Simulation summary

KC₆HO₄Cl₂·2H₂O (10-1) (#14) (outermost layer H, subsurface O (out of CO), H (out of CHO₂), KHO (out of KHOCl), Cl (out of KHOCl), H, CO, CHO₂, CH₂OCl, C, C₂O, C₂O, C, CH₂OCl, CO₂ (out of CHO₂), C (out of CO) and KHOCl) was studied in r2SCAN+rVV10, where its shift of the outer H atoms toward the vacuum, relative to the slab midplane equals -0.55 Å.

Pr₂(HPO₃)₃·H₂O (#14) was studied in r2SCAN meta-GGA, where its average volume per atom equals 12.1 Å³ per atom. Experiment gives it a volume of 11.94 Å³/atom (diffraction).

Within r2SCAN with HSE06 band edges, T2-MgAl₂C₂ is found to have a p-type doping limit above the VBM of -0.01 eV and a depth of the n-type pinning level below EC of 0.23 eV.

An O self-interstitial in Au(SeO₃)Cl (#2) (chemical potentials set by the host's decomposition products) was studied in r2SCAN+rVV10 with HSE06 band edges, where its defect formation energy at mid-gap equals 2.01 eV.

A Sr substitutional on Ba in NiAs-type barium oxide was studied in r2SCAN with HSE06 band edges, where its 0–0 transition energy for electron capture starting from charge state +1 equals 3.43 eV, its structural relaxation energy after a defect of charge +1 captures an electron equals 0.89 eV, its average phonon energy for electron capture in charge state +1 equals 36 meV, its Huang–Rhys factor (lower bound) for electron capture in the +1 charge state equals 25.1, its classical barrier for electron capture by multiphonon emission at a center of charge +1 equals 1.79 eV and its PL peak position for radiative electron capture by the +1 charge state equals 2.53 eV.

A Tm substitutional on K in KTaP₂O₆(P₂O₇) (#19) (under the most favorable growth conditions for the defect) was studied in r2SCAN with HSE06 band edges (remark: further charges may be stable), where its energy of formation for net charge +2 with the electron chemical potential at the VBM equals -6.63 eV and its energy of formation for net charge +1 with the electron chemical potential at the VBM equals -2.84 eV.

Within r2SCAN+rVV10, Sr₅PdP (#11) is found to have a bulk interlayer spacing of 7.17 Å and a closest atomic contact between neighboring layers of 4.11 Å.

O on Sb's site in Al4Sb3As (P-43m) was studied in r2SCAN+rVV10 with HSE06 band edges (remark: further charges may be stable), where its (+/−) thermodynamic transition level above the valence band edge equals 0.64 eV and its (+/−) thermodynamic transition level below the conduction band edge equals 0.77 eV.

An oxygen–hafnium divacancy (V_O–V_Hf) in monoclinic hafnium oxide (#14) was studied in r2SCAN meta-GGA (remark: v_Hf–v_O(-4) may not be converged; v_Hf(-4) may not be converged), where its pairing energy (energy released on pairing) for V_Hf[4−] + V_O[0] -> (V_Hf-V_O)[4−] equals 0.35 eV.

Within r2SCAN+rVV10, the (010) facet of cesium europium bromide (CsEuBr₃) (#62) (outermost layer a half-occupied layer of CsBr, subsurface Br) is found to have an E − E_VBM of occupied surface states of 0.13 eV, an empty surface state depth below EC of 0.21 eV and an average surface stress (fxx + fyy)/2 (positive in tension) of 0.0 N/m.

Within r2SCAN+rVV10 with HSE06 band edges, a F substitutional on Se in Rb₂AgAs₃Se₆ (#14) (4e Wyckoff site, (x, y, z) = (0.09, 0.24, 0.05)) is found to have a spectral width of the emission at room temperature (e⁻ capture, initial q = 0) of 0.41 eV.

P vacancy in Ag2P3 (C2/m) (site 8j at 0.17 0.38 0.68) was studied in DD-RSH-CAM (remark: further charges may be stable), where its (+/−) thermodynamic transition level above the valence band edge equals 0.78 eV and its (+/−) thermodynamic transition level below the conduction band edge equals 0.31 eV.